C [R-3m], sheet, 1 layer
functional: rVV10
remark: doubtful
work function: 4.29 eV
measured: C (graphene, P63/mmc): work function 4.34 eV (monolayer, film)